DFT results

Q: What does HSE06@PBE give for a nanosheet of orthorhombic AgNO2 in Imm2 (2 layers)?
A: The calculated VBM–CBM gap is 2.6 eV.

Task: estimate the DFT-PBEsol result for rhombohedral MgInAlO4(11-20) in R3m (6.6 Å film).
Answer: CBM depth below vacuum 4.0 eV

As measured, YB2 (P6/mmm) has a = 3.304, c = 3.846 Å (diffraction) and a density of 5.07 g/cm³ (AlB2 type, X-ray density).
Q: What does DFT-PBE give for AlB2-type YB2 in P6/mmm?
A: The unit-cell parameter a is 3.294 angstrom, the unit-cell parameter c is 3.859 angstrom, the volumetric mass density is 5.062 g cm⁻³, the avg. NN distance rNN is 2.171 angstrom and the average distance d_avg from Y to the 12 nearest atoms is 2.709 angstrom.

Q: What does PBE+D3(BJ) give for the (11-20) surface of In2AsSb in R3m (6.7 Å film)?
A: The CBM depth below vacuum is 4.4 eV.

Q: What does PET-OMat-S (machine-learned potential) give for a sheet of AlN?
A: The ω_max(Γ) of the simulation cell is 863.5 cm⁻¹.

Task: estimate the SevenNet-l3i5 (machine-learned potential) result for monoclinic Sn2Pb3Si3 in Pm.
Answer: GH 10.98 GPa, Hill-averaged Young's modulus 30.17 GPa, ω_max(Γ) of the simulation cell 405.3 cm⁻¹ and alloy formation enthalpy from the R3m parent compounds SnSi3 and SnPb3 172.4 meV atom⁻¹

Q: What does PET-OMat-S (machine-learned potential) give for MoFePtNi in P4mm?
A: The elastic stiffness coefficient c44 is 134.7 GPa, the Poisson's ratio (Voigt–Reuss–Hill average) is 0.302, the polycrystalline P-wave velocity is 5.335 km/s, the polycrystalline shear wave velocity is 2.840 km/s and the θD from the mean sound velocity is 396.6 K.

Task: estimate the DFT (r2SCAN) result for hexagonal Fe6PtNi in P-6m2.
Answer: atomic volume 13 Å3/atom

Q: What does RPBE give for orthorhombic IrRhO4 in Cmmm?
A: The formation energy per atom is -0.7 eV/atom.

Q: What does DFT-PBEsol give for rhombohedral Au5CuSn6 in R-3?
A: The formation energy per atom is -0.1 eV/atom.

Task: estimate the DFT (r2SCAN) result for InAu2Bi in P-6m2.
Answer: formation energy per atom -0.1 eV/atom

Q: What does DFT-PBEsol give for the (110) surface of Ti2AgCu in P4mm (6.7 Å film)?
A: The density of electronic states g(E) within roughly 0.2 eV on either side of the Fermi level is 1.137 states/eV per atom.

Q: What does DFT-PBEsol give for trigonal WAlN2 in P3m1?
A: The unit-cell parameter a is 2.972 angstrom and the unit-cell parameter c is 5.770 angstrom.

Q: What does DFT-PBE give for a neutral carbon monovacancy (site 1 of 3) in monoclinic ordered Ta0.6Nb0.4C in C2/m (30-atom cell)?
A: The density of electronic states g(E) within roughly 0.4 eV on either side of the Fermi level is 0.342 states/eV per atom.

Task: estimate the DFT-PBE result for Si7Ge in P-43m.
Answer: polycrystalline shear wave velocity 4.763 km/s and θD from the mean sound velocity 570.1 K

Q: What does r2SCAN+D3(BJ) give for a nanosheet of monoclinic ordered BiSbSe0.5Te2.5 in C2/m (1 layer)?
A: The VBM depth below vacuum is 5.3 eV.